Mg₃Zn₂CdSe₆ (P31m, #157) was studied in PBEsol+U, where its bulk modulus equals 53 GPa.
CuCrTiSe₄ (Ima2, #46) was studied in PBE, where its net moment equals 0.42 μB/atom.
Within PBEsol, LaBiAl₂O₆ (P4₂/mcm, #132) is found to have a volume of 10.7 Å³/atom.
InGa₂AlP₄ (Pm, #6) was studied in GLLB-SC, where its calculated smallest direct gap equals 1.944 eV.
Within PBE+D3(BJ), Ta₄S₃Se₅ (Pm, #6) (+1% isotropic strain within the (001) plane) is found to have an energy relative to the unstrained cell of 2.489 meV/atom and a mean in-plane stress, positive in tension of 2.201 GPa.
tetragonal barium peroxide (I4/mmm, #139) (under biaxial strain of +2% in the (110) plane, other dimensions fixed) was studied in PBE, where its static permittivity equals 24.2. Measurements on unstrained BaO2 (I4/mmm) find a static permittivity of 10.7 (298 K, at 2 MHz).
Within optB86b-vdW, perovskite-type Mn₄C (Pm3̄m, #221) (under biaxial strain of -3% in the (111) plane, other dimensions fixed) (remark: doubtful) is found to have a density of states within about 0.2 eV of the Fermi level of 0.824 states/eV per atom, a spin polarisation near the Fermi level of 51.37 %, a largest spin moment on one atom of 2.874 μB, an energy relative to the unstrained cell of 33.95 meV/atom and a mean in-plane stress, positive in tension of -18.31 GPa.
Within r2SCAN, Pb₂GeSi₅ (Cmm2, #35) is found to have an energy of formation of 0.27 eV/atom.
Within WC, TaMoGe₂Si₂ (Cm, #8) is found to have a density of states at the Fermi level of 0.274 states/eV per atom.
Within PBEsol, K2MnS2 (Ibam) (+0.8% uniaxial strain along [100]) is found to have a lattice constant a of 6.841 Å, a lattice constant b of 12.47 Å, a lattice constant c of 6.161 Å, a density of 2.493 g/cm³, a mean distance to the nearest neighbour of 2.697 Å and a shortest distance from S to its first shell of neighbours of 2.406 Å. Experimentally, K2MnS2 (Ibam) has a = 6.932, b = 12.636, c = 6.179 Å (diffraction, on the paper's own axes).
Within RPBE, NbV₂Si₆ (C222, #21) is found to have a density of states within about 0.2 eV of the Fermi level of 0.510 states/eV per atom.
L10 NiFe (P4/mmm) (started as P4/mmm) was studied in LDA, where its volume equals 10.3 Å³/atom. When it is measured, the volume is 11.49 Å³/atom (diffraction).
dinickel germanide (P6₃/mmc, #194) (+2% isotropic strain within the (0001) plane) was studied in WC, where its volume equals 11.9 Å³/atom.
Within PBEsol+U, a sheet of MnFeI4 (remark: not the ground state) is found to have a largest spin moment on one atom of 4.554 μB.
Within LDA, germanium monoxide (Cmce, #64) (remark: doubtful: it includes the strain energy of another functional's geometry) is found to have an energy of formation of -1.23 eV/atom. In the lab, GeO (phase not stated) shows a formation enthalpy of -250 kJ/mol (298 K).
Within PBE, K₂AgRuF₆ (Fm3̄m, #225) is found to have a density of states within about 0.2 eV of the Fermi level of 0.762 states/eV per atom, a spin polarisation near the Fermi level of -100 % and a largest spin moment on one atom of 0.821 μB.
Within WC, a freestanding sheet of BiSbSeTe₂ (remark: doubtful) is found to have an ionization energy of 5.04 eV.
Within SevenNet-0 (machine-learned potential), MgCuAl₄O₈ (F4̄3m, #216) is found to have a volume of 9.7 Å³/atom.
Within LDA, AuBiAsI (R3m) (remark: doubtful: the gap is so narrow that the bands may be crossed or inverted) is found to have a calculated smallest direct gap of 0.343 eV.
Within PBEsol, lanthanum oxide (P6/mmm, #191) (-1% isotropic strain within the (0001) plane) is found to have a lattice constant a of 6.236 Å, a lattice constant c of 3.264 Å, a density of 4.921 g/cm³, a mean distance to the nearest neighbour of 2.430 Å, a shortest distance from O to its first shell of neighbours of 2.430 Å and a longest distance from O to its first shell of neighbours of 2.430 Å. As measured, unstrained La2O3 (P-3m1) has a density of 6.51 g/cm³ (approximate).
Within SevenNet-l3i5 (machine-learned potential), LiCuO (I4/mmm, #139) is found to have a volume of 11.7 Å³/atom. In experiments on LiCuO (I4/mmm), the volume is 11.50 Å³/atom (diffraction).
O'3-sodium nickel oxide (C2/m, #12) (under biaxial strain of -3.6% in the (001) plane, other dimensions fixed) was studied in r2SCAN, where its net moment equals 0.25 μB/atom.
Hg₄SeTe₃ (P3m1, #156) (lattice fixed to that of Cd₄SeTe₃) was studied in PBEsol, where its lowest optical phonon at the zone centre (negative if imaginary) equals 15.62 cm⁻¹.
A freestanding sheet of W₂SeS₃ was studied in LDA, where its energy of formation equals -0.88 eV/atom.
Within PBEsol, WTiO₄ (Cmmm, #65) ([010] axis strained uniaxially by +3%) is found to have a volume of 11.0 Å³/atom.
Within RPBE, vanadium monoselenide (Cmcm, #63) (shear strain of +0.75% between the [010] and [001] directions) is found to have a net moment of 0.00 μB/atom.
Within PBE, Nb₃MoCo₁₂ (P4/mmm, #123) (+1% isotropic strain within the (001) plane) is found to have a lattice constant a of 7.311 Å, a lattice constant c of 3.582 Å, a density of 9.383 g/cm³, a mean distance to the nearest neighbour of 2.543 Å, a shortest distance from Mo to its first shell of neighbours of 2.529 Å and a longest distance from Mo to its first shell of neighbours of 2.550 Å.
Within r2SCAN, MnCoAlSn (F4̄3m, #216) is found to have a density of states within about 0.2 eV of the Fermi level of 0.274 states/eV per atom, a mean Fermi velocity of 5.333 10⁵ m/s, a spin polarisation near the Fermi level of 2.84 % and a largest spin moment on one atom of 3.559 μB.
Within PBE, Cd₇S₂Se₅ (Immm, #71) (Immm configuration, 29% heteroatomic pairs) is found to have an energy relative to the Immm order with 48% unlike pairs of -0.217 meV/atom.
FeSi-type OsSi (P213) was studied in AM05, where its bulk modulus equals 242 GPa.
Within SevenNet-0 (machine-learned potential), cubic lead titanate (Pm3̄m, #221) (Pmmm initial structure) is found to have a volume of 12.5 Å³/atom. Experimentally, PbTiO3 (P4mm) has a volume of 12.66 Å³/atom (90 K, diffraction).
Within PET-OMAD-S (machine-learned potential), copper strontium tin selenide (Ama2, #40) is found to have a volume of 24.1 Å³/atom.